Li6O2ClBr (P4/mmm) by PBEsol+D3(BJ) (remark: doubtful) → harmonic mean of the directional hole effective masses 1.070 m₀
β-CuCl by r2SCAN meta-GGA → volume per atom 19 Å³/atom [experiment: volume 21.25 Å³/atom (diffraction)]
tetragonal IrPdGe (P4/nmm) by PET-OMAD-S (machine-learned potential) → second-order elastic constant C11 234.8 GPa, second-order elastic constant C12 137.5 GPa, second-order elastic constant C13 165.1 GPa, second-order elastic constant C33 305.0 GPa, second-order elastic constant C44 -145.8 GPa
cubic HfTaW4 (F-43m) by SevenNet-l3i5 (machine-learned potential) → ΔE_f -0.1 eV/atom